Simulation summary

Compound	Space group	Case	Theory	Remark	Result	lab value
CuAu-ordered copper indium telluride	#115	-	LDA	doubtful: it includes the strain energy of another functional's geometry	formation enthalpy -0.20 eV atom⁻¹	CuInTe2 (I-42d): formation enthalpy = -107.1 kJ/mol
NbIrCo2	#123	(110) biaxial strain, ε = -1.6%	r2SCAN	-	density of states within about 0.2 eV of the Fermi energy 0.653 states/eV per atom; ⟨vF⟩ 3.572 10⁵ m/s; intraband plasma frequency ωp (isotropic average) 4.767 eV; ⟨ρλ⟩ (orientational average) 10.53 10⁻¹⁶ Ω m²; strain-induced change in total energy 12.20 meV/atom; average of the two in-plane principal stresses (tension taken as positive) -9.671 GPa	-
La4PdPtSi6	C2	-	SCAN	-	calculated bandgap energy 0.00 eV	-
LaPbO2Br	#107	+2% (001) biaxial strain, out-of-plane dimension fixed	r2SCAN	-	calculated lowest direct bandgap 3.516 eV	-
TaIr5	Cmmm	+0.75% biaxial strain in the (001) plane	r2SCAN+rVV10+SOC	-	mean atomic volume 14.7 Å³ per atom	-
CsRbH2S2	Pm	+1.5% biaxial strain in the (100) plane	HISS	without LO-TO splitting	maximum zone-center phonon frequency (no LO-TO splitting) 2755 cm-1	-
GeP (germanium phosphide)	#187	-	LDA	doubtful: it includes the strain energy of another functional's geometry	relative energy vs. the P-3m1 polymorph 250.5 meV/atom	-
IrCuAl4	#166	-	MACE-MPA-0 (machine-learned potential)	-	isotropic shear modulus μ (Hill approximation) 42.54 GPa; E_VRH 112.7 GPa; C11 164.7 GPa; C12 75.09 GPa; C13 73.55 GPa; C33 188.3 GPa	-
K2PoI6	I4/m	-	r2SCAN	without LO-TO splitting	maximum zone-center phonon frequency (no LO-TO splitting) 138 cm-1	-
LiRh2Ga	#225	-	r2SCAN	without LO-TO splitting	maximum zone-center phonon frequency (no LO-TO splitting) 442 cm-1	-
CaZn2La	#225	-	HISS	doubtful	⟨vF⟩ 5.225 10⁵ m/s	-
ZnScGaSeS2Te	#1	-	r2SCAN	-	hole eff. mass (directional harmonic avg.) 1.002 m_0; maximum zone-centre phonon frequency ω_max of the modelled cell 349.8 cm-1; energy of mixing ΔE_mix (reference states: ZnScGaSe3Te and ZnScGaS3Te, both in space group P1) -1.016 meV/atom	-
BaSrRhNiO6	#216	-	rMGGAC	-	net magnetic moment μ 0.49 μB/atom	-
Ti6O	#162	(11-20) biaxial strain, ε = +2%	HSE06	-	calculated bandgap energy 0.00 eV	-
CaSiAs2	I-42d	-	TPSS	-	formation enthalpy -0.62 eV atom⁻¹	-
Si3Ge2Sn	#119	-	revM06	-	calculated lowest direct bandgap 1.943 eV	-
MoMn5	C2/m	-	PET-OMat-S (machine-learned potential)	-	formation enthalpy 0.09 eV atom⁻¹	-
Sn2Ge3C	#8	-	PET-OMAD-S (machine-learned potential)	-	Debye characteristic temperature from elastic data 303.3 K	-
ZrPtAg2	#63	in the unit cell of ZrPtPd2	HISS	-	density of states within about 0.2 eV of the Fermi energy 0.440 states/eV per atom	-
ordered ReS1.5Te0.5	#6	-	rev-vdW-DF2	-	density of states within about 0.2 eV of the Fermi energy 0.299 states/eV per atom	-
MoCuZn2	#123	-	r2SCAN	doubtful: the k-mesh, or the interpolation on it, may be too coarse	room-temperature resistivity 8.7 μΩ-cm	-
Ti2InN	#166	-	MS2	doubtful: it includes the strain energy of another functional's geometry	relative energy vs. the P63/mmc polymorph 35.49 meV/atom	-
half-Heusler ZrCoBi	-	uniaxial strain ε = +1% along [110]	r2SCAN	-	lowest q = 0 optical phonon frequency ν_opt (minus sign if imaginary) 173.7 cm-1; average lattice thermal conductivity at 300 K 16.97 W/mK; lattice thermal conductivity (κxx + κyy + κzz)/3 at 300 K with one isotope per element 17.33 W/mK	unstrained ZrCoBi (F-43m): thermal conductivity = 9 W/(m K) (polycrystal, 295 K, less the electrons' part)
Al5N4Sb	I-4m2	-	SCAN	-	calculated bandgap energy 0.00 eV	-
SrLaAg2Ga2	#164	-	HSE06	-	K0 45 GPa	-
Ir4Pt	#87	-	PBEsol	-	calculated bandgap energy 0.00 eV	-
Mg3BN3 (magnesium boron nitride)	#123	-	r2SCAN	-	me* 0.30 m_0	-
PtAu2Cu4	#139	-	EAM (force field)	doubtful: it relaxed to a cell whose proportions differ from the given one's by over 8%	C44 46.60 GPa; Poisson's ratio (Voigt–Reuss–Hill average) 0.377; longitudinal wave velocity of the polycrystalline aggregate 3.365 km s⁻¹; aggregate shear-wave velocity VS 1.494 km s⁻¹; Debye characteristic temperature from elastic data 204.1 K	-
CuGaZn	P4/nmm	-	HSE06	doubtful: it includes the strain energy of another functional's geometry	formation enthalpy 0.01 eV atom⁻¹	-
CaLa2Cd3	#123	in the unit cell of CaLa2Zn3	HSE06	-	lowest q = 0 optical phonon frequency ν_opt (minus sign if imaginary) 68.72 cm-1	-
MgSO4 (magnesium sulfate)	#82	-	B1WC	-	calculated bandgap energy 7.44 eV	-
Li3MoO3F3	#146	+2% (0001) biaxial strain, out-of-plane dimension fixed	PBEsol+DMFT	-	max. long-lived d moment (PM state) 0.000 μ_B; largest instantaneous d-electron local moment 1.539 μ_B	-